First-principles data

According to r²SCAN, tetragonal Cs2ReFBr5 (100) [I4mm] (thickness t = 3.7 Å) (remark: not the ground state) has a specific surface energy of 0.13 J m⁻².

At the MACE-MPA-0 (machine-learned potential) level, orthorhombic ZnAlNO (100) [Pca21] (thickness t = 11.0 Å) shows a specific surface energy of 1.49 J m⁻².

According to r²SCAN, cubic Na (111) [Im-3m] (thickness t = 14.5 Å) has a specific surface energy of 0.28 J m⁻². When Na (Im-3m) is measured, the mean surface energy is 0.234 J/m² (estimated from the liquid's surface energy at the melting point).

According to PBEsol, the (010) surface of La3Au4Sn2 [C2/m] (4.7 Å film) has a specific surface energy of 1.09 J m⁻².

At the r²SCAN+SOC level, the (001) surface of TaAsTe [Immm] (19.3 Å film) (remark: doubtful: it includes the strain energy of another functional's geometry) shows a specific surface energy of 1.13 J m⁻².

At the r²SCAN+rVV10+SOC level, trigonal Zr4Sn2CN (11-20) [P-3m1] (thickness t = 8.3 Å) (remark: doubtful: it includes the strain energy of another functional's geometry) shows a specific surface energy of 1.96 J m⁻².

At the vdW-DF-cx level, orthorhombic HfRuSi (010) [Pnma] (thickness t = 6.1 Å) (remark: doubtful: it includes the strain energy of another functional's geometry) shows a specific surface energy of 2.83 J m⁻².

According to PBEsol, monoclinic ordered In0.4Al0.6N (100) [C2] (thickness t = 7.3 Å) has a specific surface energy of 2.68 J m⁻².

At the HSE06 level, monoclinic SrSb2 (110) [P21/m] (thickness t = 12.7 Å) (remark: doubtful: it includes the strain energy of another functional's geometry) shows a specific surface energy of 0.55 J m⁻².

According to PBEsol, the (110) surface of BaAu2 [I41/amd] (4.7 Å film) has a specific surface energy of 0.57 J m⁻².

At the HSE06 level, tetragonal NbW2Mo4 (110) [I4mm] (thickness t = 11.1 Å) (remark: doubtful: it includes the strain energy of another functional's geometry) shows a specific surface energy of 3.34 J m⁻².

At the r²SCAN+D3(BJ) level, triclinic SrCuO4 (001) [P-1] (thickness t = 12.2 Å) shows a specific surface energy of 0.80 J m⁻².

According to SevenNet-l3i5 (machine-learned potential), the (11-20) surface of SrTiSn3 [P63/mmc] (13.8 Å film) has a specific surface energy of 0.66 J m⁻².

According to r²SCAN+SOC, orthorhombic Pd5Sn (110) [Cmme] (thickness t = 4.5 Å) (remark: doubtful: it includes the strain energy of another functional's geometry) has a specific surface energy of 1.37 J m⁻².

According to PBEsol, orthorhombic Sc6Au5Ga (010) [Cmmm] (thickness t = 7.1 Å) has a specific surface energy of 1.26 J m⁻².

At the LDA level, rhombohedral CaAg2Ga (10-10) [R-3m] (thickness t = 6.5 Å) (remark: doubtful: it includes the strain energy of another functional's geometry) shows a specific surface energy of 1.00 J m⁻².

According to PET-OMat-S (machine-learned potential), tetragonal Sr2MgAu (110) [P4/mmm] (thickness t = 13.4 Å) has a specific surface energy of 0.40 J m⁻².

At the optB86b-vdW level, the (10-11) surface of Pt2Ag [P-3m1] (13.6 Å film) (remark: doubtful: it includes the strain energy of another functional's geometry) shows a specific surface energy of 1.90 J m⁻².

According to PBEsol, tetragonal CaPt2Ga2 (100) [P4/nmm] (thickness t = 6.1 Å) has a specific surface energy of 1.19 J m⁻².

At the LDA level, tetragonal SrPdP (100) [I41md] (thickness t = 8.4 Å) (remark: doubtful: it includes the strain energy of another functional's geometry) shows a specific surface energy of 1.30 J m⁻².

At the PBEsol level, tetragonal SnS (001) [P4/nmm] (thickness t = 23.0 Å) (remark: doubtful: the reference from which the result counts may be unsound) shows a specific surface energy of 0.16 J m⁻².

At the LDA level, monoclinic SnSeTe (100) [C2/m] (thickness t = 11.6 Å) (remark: doubtful: it includes the strain energy of another functional's geometry) shows a specific surface energy of 0.18 J m⁻².

At the mBEEF level, monoclinic Mg2C3 (100) [C2/m] (thickness t = 14.0 Å) shows a specific surface energy of 1.67 J m⁻².

According to MS-PBEl, rhombohedral Ba3As (11-20) [R-3m] (thickness t = 4.6 Å) (remark: doubtful: it includes the strain energy of another functional's geometry) has a specific surface energy of 0.36 J m⁻².